Simulation summary

When the neutral V_Sc defect (next to 2 Al, 6 Mg and 6 Sc) in Mg5Sc6Al (space group Cmmm) (36-atom host supercell) is calculated with DFT (r2SCAN), the mean outward relaxation of the nearest neighbours around the defect is -0.041 Å and the maximum host-atom displacement is 0.255 Å.

We ran HISS on SrMg2As2 (11-20) (space group P-3m1) (17.6 Å thick) and found that its computed electronic band gap is 2.26 eV.

When Ru3B (1 1 0) (space group Cmcm) (13.3 Å thick) is calculated with DFT (r2SCAN), the specific surface energy is 3.53 J m⁻².

We ran DFT (r2SCAN) on Nb2MoGe6 (0 0 1) (space group C222) (6.7 Å thick) and found that its electron work function is 4.14 eV.

We ran BLYP on Zr5Se5O3 (space group Cm) (remark: doubtful: it includes the strain energy of another functional's geometry) and found that its formation enthalpy is -2.04 eV atom⁻¹.

We ran r2SCAN+rVV10 on Nb4VMn5 (1 1 0) (space group P4/mmm) (6.3 Å thick) (remark: doubtful) and found that its near-Fermi-level density of states (DOS, window half-width ≈ 0.2 eV) is 0.699 states/eV per atom, its spin polarization ratio near the Fermi energy is -12.33 % and its largest local magnetic moment (spin contribution) is 3.170 μ_B.

We ran DFT (r2SCAN) on BeHgZn3Te5 (space group Imm2) and found that its CBM effective mass is 0.12 m_e.

When ZrNi5Al4 (1 1 0) (space group P4/mmm) (4.1 Å thick) is calculated with HISS (remark: doubtful), the near-Fermi-level density of states (DOS, window half-width ≈ 0.2 eV) is 0.446 states/eV per atom.

When the neutral V_Si defect (site 2 of 4) in ordered Sn0.6Si0.4 (space group Cm) (supercell size: 30 atoms, chemical potential limit: Si-rich) is calculated with r2SCAN+SOC (remark: doubtful: it includes the strain energy of another functional's geometry), the E_f is 1.78 eV.

We ran DFT (r2SCAN) on the neutral V_Mg defect (site 1 of 3) in Mg3CdZn3O7 (space group R3m) (42-atom host supercell) (remark: doubtful: the moment doesn't fit the electron count, so bands are partly filled on this k-mesh) and found that its net magnetic moment of the simulation cell (spin only) is 1.75 μ_B and its largest local magnetic moment (spin contribution) is 0.453 μ_B.

We ran PET-OMAD-S (machine-learned potential) on the Hf_W defect in TaW2Mo2 (space group R-3m) (1 out of 14) and found that its substitution energy is 0.21 eV.

We ran DFT (r2SCAN) on the (110) surface of Nb4Ru5Zn (space group P4/mmm) (6.7 Å film) and found that its specific surface energy is 2.16 J m⁻².

We ran DFT (PBEsol) on CdHfF6 (space group Fm-3m) and found that its computed Eg^dir is 6.136 eV.

We ran hybrid DFT (HSE06) on Ir substituting for Si in stishovite (SiO2) (space group P42/mnm) (1 in 16) and found that its computed largest energy gap near the Fermi level is 3.571 eV, its computed energy gap between occupied and unoccupied states is 1.788 eV, its net magnetic moment of the simulation cell (spin only) is 1 μ_B and its largest local magnetic moment (spin contribution) is 0.556 μ_B. In the lab, undoped SiO2 (P42/mnm) shows an optical gap of 8.75 eV (single crystal, 290 K, optical absorption threshold).

When Ga substituting for Zn (site 1 of 2) in CdZn2S3 (space group R3m) (1 in 8) is calculated with r2SCAN+D3(BJ), the substitution energy is 1.66 eV.

We ran SOGGA on a neutral Al vacancy (next to 2 As and 2 P) in Ga3AlP3As (space group Pmm2) (32-atom cell, from the pure elements) (remark: doubtful: it includes the strain energy of another functional's geometry) and found that its E_f is 4.16 eV.